Computed values

According to PET-OMat-S (machine-learned potential), rock-salt HfN in Fm-3m has a volume of 11.7 Å³ per atom. Measurements on it find a volume of 11.53 Å³/atom (diffraction).

According to WC, cubic CsPbBr₃ has a volume of 41.1 Å³ per atom. Measurements on it find a volume of 40.45 Å³/atom (diffraction).

According to PET-OMAD-S (machine-learned potential), ScRh₆C₂Se₂ in Pm, no. 6 has a volume of 13.9 Å³ per atom.

According to PET-OMat-S+D3(BJ) (machine-learned potential), In₆Ga₂Se₅S₃ in Pm, no. 6 (ε_biax = -2.4% in the (001) plane) has a volume of 26.2 Å³ per atom.

According to PET-OMat-S (machine-learned potential), Li3SbTe4 in Pm-3m has a volume of 26.7 Å³ per atom.

According to LDA, Mo₂TaNbO₈ in Cmm2, no. 35 has a volume of 11.1 Å³ per atom.

According to LDA, t-Te (under 8 GPa) has a volume of 26.8 Å³ per atom. Experimentally, Te (P3221) at ambient pressure has a volume of 33.77 Å³/atom (diffraction).

According to LDA, AlCu in R3̄m, no. 166 has a volume of 12.7 Å³ per atom. When AlCu (C2/m) is measured, the volume is 14.03 Å³/atom (diffraction).

According to MACE-MPA-0 (machine-learned potential), Fe₂Co₄InSb in R3̄m, no. 166 has a volume of 13.3 Å³ per atom.

According to LDA, Ag₃Cu₃Sn₂ in Pm, no. 6 (uniaxial strain ε = +0.75% along [010]) has a volume of 15.6 Å³ per atom.

According to r2SCAN, GaBN₂ in R3m, no. 160 (under 20 GPa) has a volume of 8.1 Å³ per atom.

At the LDA level, Cs₂S in Fm3̄m, no. 225 shows a volume of 40.3 Å³ per atom. In the lab, Cs2S (Pnma) shows a volume of 39.93 Å³/atom (diffraction).

At the LDA level, HfVTiO₆ in P3m1, no. 156 (under 10 GPa) shows a volume of 8.9 Å³ per atom.

At the PBE level, MgZnSiGeO₆ in R3, no. 146 (uniaxial strain ε = +1% along [0001]) shows a volume of 9.7 Å³ per atom.

At the MACE-MPA-0 (machine-learned potential) level, Cr₄CN₃ in Pm3̄m, no. 221 (remark: not the ground state) shows a volume of 8.2 Å³ per atom.

At the PBE+D3(BJ) level, ScIn₂P₂As in P6̄m2, no. 187 (under 3 GPa) shows a volume of 25.0 Å³ per atom.

At the PET-OMat-S (machine-learned potential) level, SnWO₅ in Pm, no. 6 (under 20 GPa) shows a volume of 12.2 Å³ per atom.

According to r2SCAN, ScPb₂NbO₆ in Pmm2, no. 25 (uniaxial strain ε = +1% along [010]) has a volume of 14.0 Å³ per atom.

At the PBE level, face-centered cubic Pt shows a volume of 15.6 Å³ per atom. Measurements on Pt (Fm-3m) find a volume of 15.09 Å³/atom (diffraction).

According to PBE, Ga5AlN3Sb3 in R3 has a volume of 20.3 Å³ per atom.

According to revPBE, rhombohedral Bi in R3̄m, no. 166 has a volume of 38.2 Å³ per atom. Experiment gives it a volume of 35.07 Å³/atom (78 K, diffraction).

According to PBEsol, fluorite-type ScH₂ has a volume of 8.8 Å³ per atom. Experimentally, it has a volume of 9.12 Å³/atom (diffraction).

According to PBEsol, Ge₅Si in Imm2, no. 44 (ε_biax = -0.5% in the (001) plane) has a volume of 22.3 Å³ per atom.

At the r2SCAN level, TiNiSi₂ in P4/mmm, no. 123 (ε_biax = -3% in the (001) plane) shows a volume of 12.1 Å³ per atom.